DFT (r2SCAN) run on ThO2 [Fm-3m] finished: formation energy = -4.20 eV per atom; vs experimental value: formation enthalpy = -293.2 kcal/mol, or -4.238 eV/atom (face-centered cubic, 298 K)
LAK run on B20 MnSi finished: formation energy = -0.10 eV per atom; vs experimental value: formation enthalpy = -60.2 kJ/mol
DFT (r2SCAN) run on FeOCl [Pmmn] finished: formation energy = -1.43 eV per atom; vs experimental value: formation enthalpy = -97.65 kcal/mol, or -1.412 eV/atom (298 K)
BEEF-vdW run on α-BiB₃O₆ [C2] finished: formation energy = -2.14 eV per atom
r²SCAN+rVV10 run on B2 ScPt [Pm-3m] finished: formation energy = -1.29 eV per atom; vs experimental value: formation enthalpy = -209.6 kJ/mol
optB86b-vdW run on NaMgF3 [Pnma] finished: formation energy = -3.39 eV per atom; vs experimental value: formation enthalpy = -1702 kJ/mol (powder, 298 K, precipitation calorimetry)
DFT (PBEsol) run on TmAu3 [Pmmn] finished: formation energy = -0.75 eV per atom
r²SCAN+rVV10 run on FePS₃ [C2/m] finished: formation energy = -0.42 eV per atom
DFT (PBEsol) run on Sr2CaWO6 [P21/c] finished: formation energy = -2.90 eV per atom
r²SCAN+D3 run on CuP₂ [P2₁/c] finished: formation energy = -0.17 eV per atom; vs experimental value: formation enthalpy = -29 kcal/mol (298 K)
HSEsol run on Sr2AlNbO6 [Fm-3m] finished: formation energy = -3.21 eV per atom
SCAN run on Na3WO4Cl [P4/nmm] finished: formation energy = -2.29 eV per atom
BLYP run on UB4 [P4/mbm] finished: formation energy = -0.48 eV per atom; vs experimental value: formation enthalpy = -245.7 kJ/mol (298 K)
revPBE run on CaC₂ [I4/mmm] finished: formation energy = 0.01 eV per atom; vs experimental value: formation enthalpy = -62.7 kJ/mol, or -0.217 eV/atom (298 K)
BLYP run on HoPt₃ [Pm-3m] finished: formation energy = -1.10 eV per atom
r²SCAN, corrected for spin-orbit coupling run on K₃Cu₃Th₂S₇ [Cmcm] finished: formation energy = -1.53 eV per atom
BEEF-vdW, with its ensemble's spread run on cubic perovskite CaTiO₃ finished: formation energy = -3.12 eV per atom; vs experimental value: CaTiO3 (Pnma): formation enthalpy = -397.4 kcal/mol
r²SCAN+D4 run on galenobismutite (PbBi₂S₄) finished: formation energy = -0.52 eV per atom
SCAN run on CsAg₅Te₃ [P4₂/mnm] finished: formation energy = -0.34 eV per atom
MS2 run on Tl2TeBr6 [P4/mnc] finished: formation energy = -0.59 eV per atom
DFT (PBEsol) run on zinc-blende BeS [F-43m] finished: formation energy = -1.10 eV per atom; vs experimental value: formation enthalpy = -56.1 kcal/mol (298 K)
vdW-DF2 run on tetragonal TlS [I4/mcm] finished: formation energy = -0.28 eV per atom; vs experimental value: formation enthalpy = -52.72 kJ/mol, or -0.2732 eV/atom (298 K)
r²SCAN+D4 run on rock salt YS [Fm-3m] finished: formation energy = -2.30 eV per atom
r²SCAN-L run on β-K₃AlF₆ [I4/m] finished: formation energy = -3.29 eV per atom; vs experimental value: K3AlF6 (I41/a): formation enthalpy = -3358.1 kJ/mol